First-principles data

Task: estimate the r2SCAN result for the (11-20) surface of TaNbC2 [P-6m2] (4.5 Å film) (remark: doubtful: it includes the strain energy of another functional's geometry).
Answer: surface energy 2.75 J m⁻²

Task: estimate the PBE+D3(BJ) result for the P_S defect (site 8 of 8) in Sn2TiZrS8 [#156] (4.17% P-doped).
Answer: a-axis lattice constant 3.593 angstrom, c-axis length 22.53 angstrom, average of the 3 shortest interatomic distances from the doping site 2.469 angstrom and ΔV/V (per-atom volumes) -1.030 %

Task: estimate the HSE06 result for ZnHgSe2 [#156].
Answer: calculated band-gap energy 0.83 eV

Q: What does PBE give for the (100) surface plane of PtTiSi2 [#31] (5.4 Å thick film)?
A: The surface energy is 1.69 J m⁻².

Task: estimate the PBE result for the (100) surface plane of AlCuAg [#107] (14.2 Å thick film) (remark: doubtful).
Answer: DOS near EF (about ±0.2 eV) 0.309 states/eV per atom

Task: estimate the PBEsol result for the neutral Ta_Li defect in Ta2InLiN4 [#119] (32-atom supercell).
Answer: mean outward displacement of first-shell atoms from the defect site -0.021 angstrom and maximum change in position of a host atom 0.143 angstrom

Task: estimate the r2SCAN result for rhombohedral BiFeO3 [R3c].
Answer: highest spin moment of any atom 3.956 μB
Experiment gives it an ordered moment of 4.11 μB (rhombohedrally distorted perovskite, single crystal, for Fe).

Q: What does r2SCAN give for the Sn_Al defect (next to 3 As and 1 Sb) in AlInAsSb [#6] (1-in-8 replacement)?
A: The a-axis lattice constant is 7.590 angstrom, the cell length b is 4.367 angstrom, the c-axis length is 7.527 angstrom, the average of the 4 shortest interatomic distances from the doping site is 2.792 angstrom and the ΔV/V (per-atom volumes) is 2.157 %.

Q: What does PET-OMat-S (machine-learned potential) give for VTiHfN3 [#156]?
A: The incompressibility is 238 GPa.

Q: What does LDA give for GaInSe2 [#160] (remark: doubtful: the gap is so narrow that the bands may be inverted)?
A: The electron effective mass m* is 0.06 m_e.

Q: What does MACE-MPA-0 (machine-learned potential) give for the (0001) surface plane of hcp Ru [#194] (12.9 Å thick film)?
A: The surface energy is 2.68 J m⁻².

Q: What does GLLB-SC give for the (10-10) surface of wurtzite GaN [P63mc] (8.4 Å film)?
A: The calculated Eg^dir is 2.954 eV.
Experiment gives bulk GaN (2H, P63mc) a band gap of 3.39 eV (300 K).